Simulation summary

| Crystal | Symmetry | System | Method | Remark | Result | experiment |
|---|---|---|---|---|---|---|
| 4H-tin disulfide | - | Cr on the Sn site, substituted fraction x = 1/8 | optB88-vdW+U+SOC | doubtful: the moment doesn't fit the electron count, so bands are partly filled on this k-mesh | computed maximum bandgap in the neighbourhood of the Fermi energy 0.670 eV; computed energy of the lowest unoccupied state relative to the highest occupied state 0.000 eV | undoped SnS2 (4-layer polytype, P63mc): band gap = 2.22 eV (optical absorption) |
| SiO₂ (silica) | Ibam | Cu on the Si site (site 1 of 2), substituted fraction x = 1/12 | HSE06 | - | computed maximum bandgap in the neighbourhood of the Fermi energy 4.740 eV; computed energy of the lowest unoccupied state relative to the highest occupied state 1.902 eV; cell spin magnetic moment 3 μB; maximum atom-resolved spin moment 1.169 μB | undoped SiO2 (phase not stated): band gap = 8.6 eV (bulk) |
| Al₂TeSe₄ | I4/m | neutral Al vacancy, supercell of 28 atoms | DD-r2SCANH | doubtful | computed maximum bandgap in the neighbourhood of the Fermi energy 0.825 eV; cell spin magnetic moment 2.998 μB; maximum atom-resolved spin moment 0.270 μB | - |
| Cd7HgS8 | P3m1 | neutral Hg-on-Cd antisite (site 7 of 7), 48-atom cell | r2SCAN | - | computed maximum bandgap in the neighbourhood of the Fermi energy 1.027 eV; computed energy of the lowest unoccupied state relative to the highest occupied state 1.027 eV | - |
| rutile MgF2 | P42/mnm | Bi substituting for Mg, 1 in 8 | revPBE0 | - | computed maximum bandgap in the neighbourhood of the Fermi energy 4.577 eV; computed energy of the lowest unoccupied state relative to the highest occupied state 2.748 eV; cell spin magnetic moment 1 μB | undoped MgF2 (P42/mnm): band gap = 12.0 eV |
| La₂MgGeO₆ | R3̄ | C on the O site, dopant: C, 16.7% | DD-RSH-CAM | doubtful | computed maximum bandgap in the neighbourhood of the Fermi energy 2.013 eV | - |
| Al₇GaP₄As₄ | P1 | neutral antisite As on the P sublattice (site 3 of 4), supercell of 32 atoms | HSE06 | - | computed maximum bandgap in the neighbourhood of the Fermi energy 2.028 eV; computed energy of the lowest unoccupied state relative to the highest occupied state 2.028 eV | - |
| Al₂InP₃ | P3m1 | neutral Al vacancy (site 1 of 4), supercell of 48 atoms | r2SCAN | doubtful: the moment doesn't fit the electron count, so bands are partly filled on this k-mesh | computed maximum bandgap in the neighbourhood of the Fermi energy 1.147 eV; computed energy of the lowest unoccupied state relative to the highest occupied state 0.000 eV | - |
| KAsSeO₆ | P312 | neutral O vacancy, supercell of 27 atoms | HSE06 | - | computed maximum bandgap in the neighbourhood of the Fermi energy 3.858 eV; computed energy of the lowest unoccupied state relative to the highest occupied state 3.858 eV | - |
| Cd₂STe | P3m1 | neutral native Te interstitial, supercell of 36 atoms | TASK | - | computed maximum bandgap in the neighbourhood of the Fermi energy 1.398 eV; computed energy of the lowest unoccupied state relative to the highest occupied state 1.398 eV | - |
| Zn₃MgS₄ | I4̄2m | - | HSEsol | - | computed maximum bandgap in the neighbourhood of the Fermi energy 3.472 eV; computed energy of the lowest unoccupied state relative to the highest occupied state 3.472 eV | Zn0.75Mg0.25S (alloy, P63mc): band gap = 3.95 eV (film, 300 K, optical transmission) |
| BiLa₂O₅ | C2 | neutral native O interstitial, supercell of 32 atoms | B1WC | - | computed maximum bandgap in the neighbourhood of the Fermi energy 2.367 eV; computed energy of the lowest unoccupied state relative to the highest occupied state 2.367 eV | - |
| hexagonal GaYO₃ | P6₃cm | S on the O site (site 3 of 4), substituted fraction x = 1/18 | RS-DDH | - | computed maximum bandgap in the neighbourhood of the Fermi energy 4.788 eV; computed energy of the lowest unoccupied state relative to the highest occupied state 4.788 eV | - |
| Al₂InScN₄ | C2/m | Pb on the Al site, substituted fraction x = 1/8 | HISS | - | computed maximum bandgap in the neighbourhood of the Fermi energy 2.249 eV; computed energy of the lowest unoccupied state relative to the highest occupied state 0.854 eV; cell spin magnetic moment 1 μB; maximum atom-resolved spin moment 0.228 μB | - |
| In₂ZnS₂Se₂ | P1 | As on the S site (site 2 of 2), substituted fraction x = 1/10 | PBEsol | doubtful | computed maximum bandgap in the neighbourhood of the Fermi energy 0.516 eV | - |
| Mg₂SiO₄ (magnesium orthosilicate) | P3̄m1 | B on the Si site, substituted fraction x = 1/6 | AM05 | - | computed maximum bandgap in the neighbourhood of the Fermi energy 4.690 eV; computed energy of the lowest unoccupied state relative to the highest occupied state 0.260 eV | undoped Mg2SiO4 (forsterite, Pnma): band gap = 8.7 eV (300 K, normal-incidence specular reflectance) |
| Al₄GaPAs₄ | P1 | Si on the As site (site 4 of 4), substituted fraction x = 1/12 | AM05 | - | computed maximum bandgap in the neighbourhood of the Fermi energy 1.187 eV; computed energy of the lowest unoccupied state relative to the highest occupied state 0.000 eV | - |
| Si₇C₂Ge₅ | C2 | neutral antisite C on the Ge sublattice (site 3 of 3), supercell of 56 atoms | PBEsol | - | computed maximum bandgap in the neighbourhood of the Fermi energy 0.387 eV; computed energy of the lowest unoccupied state relative to the highest occupied state 0.387 eV | - |
| wurtzite InP | P63mc | Mo substituting for In, 1 in 18 | HSE06 | doubtful | computed maximum bandgap in the neighbourhood of the Fermi energy 0.636 eV | InP (P63mc): band gap = 1.42 eV (nanostructure, 300 K, photoluminescence) |
| Cd2Zn3SSe4 | C2 | neutral Se vacancy (next to 1 Cd and 3 Zn), 40-atom cell | PBEsol | doubtful: this method may have relaxed the cell to another structure than the given one | computed maximum bandgap in the neighbourhood of the Fermi energy 1.496 eV; computed energy of the lowest unoccupied state relative to the highest occupied state 1.496 eV | - |
| Al₂Mg₂Se₅ | P3̄m1 | - | sX-LDA | - | computed maximum bandgap in the neighbourhood of the Fermi energy 1.786 eV; computed energy of the lowest unoccupied state relative to the highest occupied state 1.786 eV | - |
| NaCuZr2F11 | P-1 | neutral Zr interstitial, 30-atom cell | r2SCAN | - | computed maximum bandgap in the neighbourhood of the Fermi energy 1.291 eV; computed energy of the lowest unoccupied state relative to the highest occupied state 1.291 eV | - |
| RbBrCl2 | P63/mmc | neutral Rb vacancy, 32-atom cell | HSE06 | - | computed maximum bandgap in the neighbourhood of the Fermi energy 3.686 eV; computed energy of the lowest unoccupied state relative to the highest occupied state 0.000 eV; cell spin magnetic moment 1 μB; maximum atom-resolved spin moment 0.050 μB | - |
| Zn₆CdMgO₈ | P3m1 | neutral Zn vacancy (site 1 of 2), supercell of 32 atoms | HSE06 | - | computed maximum bandgap in the neighbourhood of the Fermi energy 1.655 eV; computed energy of the lowest unoccupied state relative to the highest occupied state 0.304 eV; cell spin magnetic moment 2 μB; maximum atom-resolved spin moment 0.551 μB | - |